Computed values

compound	space group	system	functional	volume [Å³ per atom]	lab value
CoNiGeSi	No. 25	-	LAK	12.2	-
CdO	No. 225	pressurized to 8 GPa	DFT (LDA)	11.9	CdO (Fm-3m) at ambient pressure: volume 12.94 Å³/atom (diffraction)
MgCdZnO₃	No. 164	+2% equibiaxial strain in (112̄0)	SevenNet-l3i5 (machine-learned potential)	11.3	-
ZrGeSi2O8	Pm	-	MACE-MPA-0 (machine-learned potential)	9.7	-
WGeSiO₆	No. 3	-0.8% equibiaxial strain in (010)	rev-vdW-DF2	16.8	-
GeSi₂	No. 12	under uniaxial strain of -3% in the [100] direction	GFN1-xTB (tight binding)	22.5	-
MgIn	No. 221	-	LAK	23.7	MgIn (P4/mmm): volume 23.03 Å³/atom (diffraction)
HfZrSe2Te2	P2/m	-	DFT-r2SCAN	29.9	-
Hf2WMo3N6	P3m1	at 2 GPa	DFT-r2SCAN	10.5	-
SnGe₂Te₃	No. 1	P1 site ordering, fraction of unlike pairs = 56%	DFT-PBE	30.0	-
AlB₅As₆	No. 6	+2% equibiaxial strain in (100)	GFN1-xTB (tight binding)	14.8	-
zincblende MgS	-	under uniaxial strain of +1.5% in the [111] direction	SCAN	22.6	unstrained MgS (Fm-3m): volume 17.61 Å³/atom (diffraction)
alpha-Ga₂O₃	-	under uniaxial strain of +1% in the [0001] direction	PET-OMAD-S (machine-learned potential)	9.8	unstrained Ga2O3 (C2/m): volume 10.44 Å³/atom (273 K, diffraction)
AuAgIn₈	No. 21	-	DFT-PBEsol	24.7	-
Co₃NiSi₈	No. 12	-1% equibiaxial strain in (001)	SevenNet-0 (machine-learned potential)	12.9	-
WZ AlAs	-	-	revPBE+D3(BJ)	22.2	AlAs (F-43m): volume 22.67 Å³/atom (diffraction)
BiF₃	No. 62	-	DFT-PBE	14.8	BiF3 (Fm-3m): volume 12.10 Å³/atom (295 K, diffraction)
CoNi₂Si₆	No. 164	-	PET-OMat-S (machine-learned potential)	13.1	-
Ta₂W₂MoN₅	No. 156	+1.6% equibiaxial strain in (0001)	DFT-PBEsol	10.5	-
ScInAl₂S₆	No. 146	-	MACE-MPA-0 (machine-learned potential)	19.6	-
ordered Ga₁.₅Al₀.₅PBi	No. 38	-	DFT-PBE	26.5	-
Co₃NiAl₄	No. 229	-	DFT-PBE	11.8	-
SrCaMg4	P63mc	-	PET-OMat-S (machine-learned potential)	29.7	-
ordered In₀.₂Ga₀.₄Al₀.₄As	No. 119	+3% equibiaxial strain in (001)	SevenNet-l3i5 (machine-learned potential)	25.6	-